Calculated properties

Within r2SCAN+D3(BJ), an atomically thin sheet of ordered Sb2S1.5Se1.5 [Pmc2_1] (1 layer) is found to have an electron band mass of 0.23 mₑ.
ZrHf3S2Se6 [Pm] was studied in HISS, where its calculated minimum direct band gap equals 1.684 eV and its directionally averaged hole effective mass (harmonic mean) equals 0.297 mₑ.
Ag3Au3In2 [C2] was studied in TM (remark: doubtful), where its N(E) within ~0.4 eV of E_F equals 0.319 states/eV per atom.
Within r2SCAN, Pd12Rh2Co [C2/m] is found to have a calculated band gap E_g of 0.00 eV.
Within HSE06, the Cu2NiCo3 (11-20) surface [P-6m2] (4.9 Å film) is found to have a total magnetic moment per atom of 1.11 Bohr magnetons per atom.
A (100) thin film of InPd2Ti2 (about 11 Å thick (on the ordered crystal's own axes), with Pt for the outermost Pd) was studied in HSE06, where its spin polarization ratio near the Fermi energy equals 14.56 % and its maximum atom-resolved spin moment equals 1.101 μ_B.
Within r2SCAN, the Zn2HgCdTe4 (010) surface [Cm] (4.4 Å film) is found to have an electron affinity of 3.22 eV.
ZnMgFe4Mn2N2 [I4/mmm] was studied in optB86b-vdW+SOC, where its N(E) within ~0.4 eV of E_F equals 1.033 states/eV per atom, its maximum atom-resolved spin moment equals 2.813 μ_B and its largest orbital moment magnitude on any atom equals 0.038 μ_B.
Within PBEsol, the Fe3Y2Si (10-10) surface [P6_3/mmc] (4.4 Å film) is found to have a N(E) within ~0.2 eV of E_F of 0.767 states/eV per atom and a spin polarization ratio near the Fermi energy of -33.82 %.
A neutral O interstitial in Cu4BiP10 [R3m] (30-atom cell) was studied in r2SCAN, where its N(E) within ~0.4 eV of E_F equals 0.051 states/eV per atom.
K2Na2Ag2SbBi [Pm] was studied in WC, where its calculated band gap E_g equals 0.81 eV.
Within PBEsol, the ordered Sn0.4Ge0.2Si0.4 (100) surface [C2/m] (10.4 Å film, hydrogen-capped) is found to have a centre-to-centre vertical distance between the film's highest and lowest atoms other than hydrogen of 8.289 Å and a d_min (non-H atoms only) of 2.337 Å.
the Hf3ScC2S2 (11-20) surface [P3m1] (8.4 Å film) was studied in r2SCAN, where its work function Φ equals 3.36 eV.
the AgPd2Sb (110) surface [Fm-3m] (4.6 Å film) was studied in PBEsol, where its work function Φ equals 4.50 eV.
the potassium uranate (001) surface [I4/mmm] (13.2 Å film) was studied in HSE12, where its calculated minimum direct band gap equals 4.652 eV.
A neutral Mg vacancy in MgY4AuZn2 [R-3m] (32-atom cell, from the pure elements) was studied in vdW-DF2 (remark: doubtful: it includes the strain energy of another functional's geometry), where its energy of formation equals 0.67 eV.
Within HSE06, a Tl substitutional on Cs in CsHIF7 [P-1] (1 in 4) is found to have a substitutional energy of 2.45 eV.
tetragonal hafnium oxide was studied in HISS+SOC, where its calculated band gap E_g equals 7.16 eV. As measured, HfO2 (phase not stated) has a band gap of 5.8 eV (approximate value).
the ZnAu2Ni (110) surface [P4mm] (4.0 Å film) was studied in PBEsol, where its work function Φ equals 4.98 eV.
the Fe2VSc (110) surface [P4/mmm] (4.1 Å film) was studied in PBEsol (remark: doubtful), where its work function Φ equals 3.90 eV.
Within LDA, a neutral vanadium vacancy (site 2 of 7) in CoV15 [Cmmm] (32-atom cell) is found to have a N(E) within ~0.4 eV of E_F of 1.494 states/eV per atom.
Within PBEsol, Sn substituting for Sb (next to 3 Ga and 1 In) in InGa7P6Sb2 [Pm] (1 in 4) (remark: doubtful) is found to have a substitutional energy of 0.59 eV.
A neutral Cl vacancy (site 2 of 2) in Fr2AsCl5 [I4mm] (32-atom cell) was studied in HSE06 (remark: doubtful), where its calculated largest spacing between adjacent energy levels near the Fermi level equals 2.114 eV.
A Pt substitutional on Rh in Rh3Nb [Pm-3m] (3.7% Pt) was studied in HSE06, where its N(E) within ~0.4 eV of E_F equals 0.386 states/eV per atom.
the AgErTe2 (001) surface [P-42_1m] (9.4 Å film) was studied in PBEsol+D3(BJ)+U+SOC, where its total magnetic moment per atom equals 0.71 Bohr magnetons per atom.
Cu4Ni2Ca [I4/mmm] was studied in r2SCAN-L, where its N(E) within ~0.4 eV of E_F equals 0.652 states/eV per atom.
Sr2IrNi [R3m] was studied in HSEsol, where its N(E) within ~0.4 eV of E_F equals 0.568 states/eV per atom.
AgYBaTe3 [Cmcm] was studied in r2SCAN, where its unit cell dimension a equals 4.530 Å, its b lattice parameter equals 15.11 Å, its unit cell dimension c equals 11.50 Å, its calculated density equals 6.052 g/cc, its nearest-neighbor distance averaged over all atoms equals 2.965 Å and its average distance between Ag and its 4 nearest neighbours equals 2.802 Å. As measured, it has a = 4.477, b = 14.856, c = 11.336 Å (diffraction, on the paper's own axes).
Within HSE06, a neutral As antisite on the Sb site (site 1 of 3) in Ga3In5As5Sb3 [Cm] (48-atom cell) is found to have a calculated HOMO-LUMO gap of 0.061 eV.
Within r2SCAN, the VNb2Si2 (100) surface [P4/mbm] (13.0 Å film) is found to have a N(E) within ~0.2 eV of E_F of 0.626 states/eV per atom.
Ta substituting for Y in 2H-YCuO2 [P63/mmc] (1 in 8) was studied in r2SCAN (remark: doubtful), where its unit cell dimension c equals 11.15 Å.
Within HSE06, a Ni substitutional on Ru in Ga6IrRuBa2 [Fm-3m] (1 in 4) is found to have a N(E) within ~0.4 eV of E_F of 0.257 states/eV per atom.